Calculated properties

According to PBEsol, Y2ScInN4 (P2/m) (-1% biaxial strain in the (010) plane) has a lowest zone-center optical phonon frequency (negative if imaginary) of 111.6 cm⁻¹.
At the PET-OMat-S (machine-learned potential) level, InGa2As2Sb (Imm2) (-1% biaxial strain in the (001) plane) shows a lowest zone-center optical phonon frequency (negative if imaginary) of 48.32 cm⁻¹.
At the MACE-MPA-0 (machine-learned potential) level, Pt7GeSi (P3m1) shows a lowest zone-center optical phonon frequency (negative if imaginary) of 43.62 cm⁻¹.
At the PBE level, CdZnSn2O6 (R3) shows a lowest zone-center optical phonon frequency (negative if imaginary) of 98.97 cm⁻¹.
At the GFN1-xTB (tight binding) level, Al4P2AsSb (P-42m) shows a lowest zone-center optical phonon frequency (negative if imaginary) of 51.26 cm⁻¹.
At the PBEsol level, HfZrSe4 (P-4m2) (at 2 GPa) shows a lowest zone-center optical phonon frequency (negative if imaginary) of -41.79 cm⁻¹.
According to MACE-MPA-0 (machine-learned potential), In2PN (P-4m2) has a lowest zone-center optical phonon frequency (negative if imaginary) of 77.79 cm⁻¹.
At the r²SCAN+rVV10 level, TaNbP2 (P-6m2) shows a lowest zone-center optical phonon frequency (negative if imaginary) of 188.3 cm⁻¹.
According to PET-OMat-S (machine-learned potential), Ba2Pd4PSb3 (P4mm) has a lowest zone-center optical phonon frequency (negative if imaginary) of 38.54 cm⁻¹.
At the PBEsol level, TiV2N3 (I4/mmm) shows a lowest zone-center optical phonon frequency (negative if imaginary) of 131.2 cm⁻¹.
According to SevenNet-l3i5 (machine-learned potential), a 2D sheet of PbFI (+0.75% biaxial strain in its plane) has a lowest zone-center optical phonon frequency (negative if imaginary) of 33.18 cm⁻¹.
According to LDA, BN (Fmm2) (+3% biaxial strain in the (010) plane) has a lowest zone-center optical phonon frequency (negative if imaginary) of 743.7 cm⁻¹.
At the PBE+D3(BJ) level, Cd2AsI (P3m1) (+3% shear strain between [0001] and [1-100]) shows a lowest zone-center optical phonon frequency (negative if imaginary) of 25.67 cm⁻¹.
At the PBEsol level, fluorite CdF2 (-4.5% uniaxial strain along [110]) shows a lowest zone-center optical phonon frequency (negative if imaginary) of 190.6 cm⁻¹, an ε_∞ (isotropic average) of 2.865 and a static refractive index n(0) averaged over directions of 1.693. In the lab, unstrained CdF2 (Fm-3m) shows an electronic permittivity of 2.4 and a refractive index of 1.53 (at 5500 nm).
At the MACE-MPA-0 (machine-learned potential) level, MgHgZn2Te4 (P-4m2) shows a lowest zone-center optical phonon frequency (negative if imaginary) of 30.45 cm⁻¹.
At the SevenNet-l3i5 (machine-learned potential) level, L10 NiCu (P4/mmm) shows a lowest zone-center optical phonon frequency (negative if imaginary) of 178.1 cm⁻¹.